Computed values

PET-MAD-S 1.6 (machine-learned potential) run on SiGe (P-6m2) (remark: without LO-TO splitting) finished: highest zone-center phonon frequency = 467 cm⁻¹ [experiment: Si0.5Ge0.5 (diamond-type random alloy, Fd-3m): highest zone-centre phonon 490 cm⁻¹ (film, 300 K, Raman scattering)]
PET-OMat-S (machine-learned potential) run on Cd3 Hg2 S1 Se3 Te1 (Cm) (remark: without LO-TO splitting) finished: highest zone-center phonon frequency = 247 cm⁻¹
vdW-DF-C09 run on HfZrB2 (P4/mmm) (remark: without LO-TO splitting) finished: highest zone-center phonon frequency = 555 cm⁻¹
MACE-MPA-0 (machine-learned potential) run on Hg1 P1 Ru2 (Cmcm) (remark: doubtful: it relaxed to a cell whose proportions differ from the given one's by over 8%; without LO-TO splitting) finished: highest zone-center phonon frequency = 450 cm⁻¹
HSE06+D3(BJ) run on C6H8N2O2 (P2_1/c), P = 4 GPa (remark: without LO-TO splitting) finished: highest zone-center phonon frequency = 3238 cm⁻¹
GAM run on Ir5Pd (P4/mmm) (remark: without LO-TO splitting) finished: highest zone-center phonon frequency = 206 cm⁻¹
DFT-HSE06 run on WIr2Co (I4/mmm) (remark: without LO-TO splitting) finished: highest zone-center phonon frequency = 265 cm⁻¹
PET-OMAD-S (machine-learned potential) run on Ge3 S1 Sn3 Te5 (Cm) (remark: without LO-TO splitting) finished: highest zone-center phonon frequency = 191 cm⁻¹